DFT results

RPBE gives a neutral Te-on-Sb antisite (next to 6 Te) in a sheet of Bi2Sb2SeTe5 (20-atom cell) (remark: doubtful) an electron work function of 4.38 eV. DFT (PBEsol) predicts that a (0 1 0)-oriented ordered Ta0.5Nb0.5P surface [Imm2, orthorhombic] (10.0 Å thin film) has an electron work function of 4.73 eV. PW91 predicts that P substituting for S in a sheet of PtSSe (1 in 12) (remark: doubtful) has an electron work function of 5.84 eV. DFT (PBE) predicts that a (1 1 0)-oriented ordered W0.8Mo0.2 surface [C2/m, monoclinic] (12.7 Å thin film) has an electron work function of 4.42 eV. DFT (PBEsol) gives a (1 1 1)-oriented Au3Cu surface [Pm-3m, cubic] (11.5 Å thin film) (remark: doubtful: the k-mesh, or the interpolation on it, may be too coarse) an electron work function of 5.23 eV. DFT (PBE) predicts that a (1 0 0)-oriented ZrTiN surface [Pmn2_1, orthorhombic] (4.7 Å thin film) has an electron work function of 3.33 eV. optB86b-vdW predicts that the (001) surface of PdSe2 [Pa-3] (12.5 Å film) has an electron work function of 5.11 eV. When PdSe2 (puckered pentagonal layered, Pbca) is measured, the work function is 4.88 eV (film, 20 layers, Kelvin probe force microscopy). r2SCAN meta-GGA predicts that a (0 0 1)-oriented PtNi2 surface [Immm, orthorhombic] (7.7 Å thin film) has an electron work function of 4.17 eV. WC gives the (0 1 0) facet of titanium monosilicide (TiSi) [Cmmm, orthorhombic] (10.3 Å thin film) an electron work function of 3.68 eV. DFT (PBE) predicts that a (0 1 0)-oriented Nb2Se3 surface [P2_1/m, monoclinic] (3.4 Å thin film) has an electron work function of 4.64 eV. DFT (PBE) predicts that the (11-20) surface of Sr2N [R-3m] (3.8 Å film) has an electron work function of 1.79 eV. DFT (PBEsol) gives the (110) surface of InLiO [P4/mmm] (10.7 Å film) an electron work function of 4.17 eV. DFT (PBE) predicts that the (110) surface of TiCrN2 [P4/mmm] (8.4 Å film) has an electron work function of 3.37 eV. DFT (PBEsol) predicts that the (001) surface of FeB [Pnma] (7.9 Å film) has an electron work function of 4.85 eV. In the lab, FeB (Pnma) shows a work function of 3.6 eV. DFT (PBE) gives a (0 1 0)-oriented WCrGe2Si2 surface [Amm2, orthorhombic] (9.1 Å thin film) (remark: doubtful) an electron work function of 4.35 eV. rev-vdW-DF2 predicts that a (0 0 1)-oriented ordered NiGe0.5Si0.5 surface [P2_1/m, monoclinic] (5.7 Å thin film) has an electron work function of 4.56 eV. DFT (PBE) gives a (0 1 0)-oriented Ta3CN2 surface [Imm2, orthorhombic] (13.5 Å thin film) an electron work function of 4.74 eV. optB88-vdW predicts that the (100) surface of WMoSi4 [C2/m] (11.8 Å film) has an electron work function of 4.70 eV. DFT (PBE) gives a (0 0 1)-oriented MnP-type nickel monosilicide surface (11.2 Å thin film) an electron work function of 4.44 eV. Measurements on NiSi (Pnma) find a work function of 4.84 eV. WC predicts that a thin (10-10)-oriented layer of magnesium monoxide (MgO) (approx. thickness 12 Å, Ni instead of the outermost Mg) has an electron work function of 5.51 eV. DFT (PBE) gives the (11-20) surface of AlB2 [P6/mmm] (10.5 Å film) an electron work function of 4.72 eV. DFT (PBEsol) predicts that a (11-20)-oriented Li4Cu2AgAl surface [R-3m, rhombohedral] (8.5 Å thin film) has an electron work function of 3.14 eV. DFT (PBE) gives a (10-10)-oriented WTiN2 surface [P-3m1, trigonal] (9.9 Å thin film) an electron work function of 3.79 eV. DFT (PBEsol) gives a (1 0 0)-oriented monoclinic cobalt monogermanide surface (5.6 Å thin film) an electron work function of 4.52 eV.